First-principles data

Crystal  Symmetry  System  Functional  Result  expt.
orthorhombic ordered Ga0.2Al0.8N  Immm  under uniaxial strain of +1.5% in the [010] direction  HSE06  theoretical lowest direct band-gap energy E_dir 4.947 eV  -
antiperovskite Sr3NSb  -  -  HSE12s  theoretical lowest direct band-gap energy E_dir 0.965 eV  band gap 1.15 eV (powder, diffuse reflectance)
Sr4Po3S  Pm-3m  -  LDA  theoretical lowest direct band-gap energy E_dir 1.640 eV  -
tetragonal As1 K2 Mg2 P1  P4mm  -  LDA  theoretical lowest direct band-gap energy E_dir 1.287 eV  -
rhombohedral C1 S1 Sc2  R3m  (0001) biaxial strain, ε = +2%  r2SCAN  theoretical lowest direct band-gap energy E_dir 0.982 eV  -
orthorhombic Ca1 N1 O2 Sb1  Ima2  -  HSE06  theoretical lowest direct band-gap energy E_dir 2.155 eV; hole effective mass mh* harmonically averaged over directions 1.459 m_e  -
orthorhombic Al3 As1 Ga1 P3  Amm2  -  HSE06  theoretical lowest direct band-gap energy E_dir 2.047 eV  -
trigonal Ag1 S1 Se1 Y1  P3m1  (0001) biaxial strain, ε = -0.5%  HSE06  theoretical lowest direct band-gap energy E_dir 2.675 eV  -
cubic TiSiO4 (titanium orthosilicate)  F-43m  (001) biaxial strain, ε = -1.5%  r2SCAN  theoretical lowest direct band-gap energy E_dir 4.754 eV  -
monoclinic IrN2 (iridium pernitride)  P21/c  (010) biaxial strain, ε = +2.4%  MN15-L  theoretical lowest direct band-gap energy E_dir 0.974 eV  -
GaPSe4  P-42c  at 1.5 GPa  HLE17  theoretical lowest direct band-gap energy E_dir 1.901 eV  -
tetragonal Al1 B1 Ga2 N4  P-42m  +1.5% equibiaxial strain in (001), other strain components zero  HSE06  theoretical lowest direct band-gap energy E_dir 4.068 eV  -
tetragonal Cs1 Li1 S2 Zn1  I-4m2  -  r²SCAN+D3(BJ)  theoretical lowest direct band-gap energy E_dir 3.287 eV  -
In2GaAlAs4  Pmm2  -  TASK  theoretical lowest direct band-gap energy E_dir 1.269 eV  -
hexagonal cadmium telluride  -  pressure: 8 GPa  HSEsol  theoretical lowest direct band-gap energy E_dir 2.006 eV  CdTe (P63mc): band gap 1.47 eV (film, UV-Vis absorption)
rhombohedral Cd1 Pb4 S5  R-3m  -  revPBE0  theoretical lowest direct band-gap energy E_dir 1.768 eV; shear modulus (VRH average) 20.76 GPa; aggregate Young's modulus Y (VRH) 55.67 GPa; C11 82.18 GPa; C12 49.95 GPa; C13 42.85 GPa  -